Task: estimate the PBE+U result for Fe6Pb4O13 (space group #42).
Answer: net magnetic moment μ 0.0 μB/atom

Task: estimate the LDA (VWN) result for ZnEuGe (space group #71).
Answer: net magnetic moment μ 2.3 μB/atom
Measurements on ZnEuGe (hexagonal ZrBeSi-type, P63/mmc) find a saturation moment per atom of 2.333 μB (single crystal, in a saturating field, 1.8 K, SQUID magnetometry).